DFT results

With WC, we obtain for orthorhombic GeSc$_4$SnTe$_8$ (space group C222, orthorhombic) a volume of 29.3 Å³ per atom.
With PBEsol, we obtain for hexagonal CdSe a volume of 28.3 Å³ per atom. When CdSe (P63mc) is measured, the volume is 28.05 Å³/atom (diffraction).
Calculations on cubic ordered HgTe$_{0.25}$Se$_{0.75}$ (space group P$\bar{4}$3m, cubic) with PET-OMat-S+D3(BJ) (machine-learned potential) yield a volume of 30.9 Å³ per atom.
With r2SCAN+D3(BJ), we obtain for Hg2SeS (space group P-4m2) a volume of 27.4 Å³ per atom.
With SevenNet-0+D3(BJ) (machine-learned potential), we obtain for LaSi2TaO8 (space group I-4m2) a volume of 11.9 Å³ per atom.
With MACE-MPA-0+D3(BJ) (machine-learned potential), we obtain for rhombohedral GeO$_{12}$SiSn$_2$Zn$_4$ (space group R3, rhombohedral) a volume of 10.3 Å³ per atom.
Calculations on monoclinic ordered Sn$_{0.75}$Ge$_{0.25}$O$_2$ (space group P2, monoclinic) with PBEsol yield a volume of 11.3 Å³ per atom.
Calculations on tetragonal BeCdSn$_2$P$_4$ (beryllium cadmium tin phosphide) (space group I$\bar{4}$, tetragonal) with PBE yield a volume of 23.0 Å³ per atom.
With SevenNet-0 (machine-learned potential), we obtain for hexagonal intermetallic CaMg$_2$ (space group P6$_3$/mmc, hexagonal) a volume of 28.4 Å³ per atom. In experiments on it, the volume is 28.74 Å³/atom (293 K, diffraction).
With PBEsol, we obtain for triclinic AlAs$_2$Ga$_2$P (space group P1, triclinic) a volume of 21.9 Å³ per atom.
With PET-OMAD-S (machine-learned potential), we obtain for orthorhombic ordered Hf$_{0.5}$Ti$_{0.5}$Si (space group Pmn2$_1$, orthorhombic) a volume of 15.6 Å³ per atom.
With PBEsol, we obtain for rhombohedral ordered W$_{0.8}$Mo$_{0.2}$ (space group R$\bar{3}$m, rhombohedral) a volume of 15.6 Å³ per atom.
With MACE-MPA-0 (machine-learned potential), we obtain for NbMo3Co8 (space group P-4m2) a volume of 12.2 Å³ per atom.
Calculations on FeB (space group Pnma) with LDA yield a volume of 7.5 Å³ per atom. Measurements on FeB (Pnma) find a volume of 8.23 Å³/atom (300 K, diffraction).
Calculations on dhcp Pd (space group P63/mmc) with PBEsol yield a volume of 14.6 Å³ per atom. In experiments on Pd (Fm-3m), the volume is 14.71 Å³/atom (diffraction).
Calculations on orthorhombic TiMoSi$_4$ (titanium molybdenum silicide) (space group F222, orthorhombic) with MACE-MPA-0 (machine-learned potential) yield a volume of 13.7 Å³ per atom.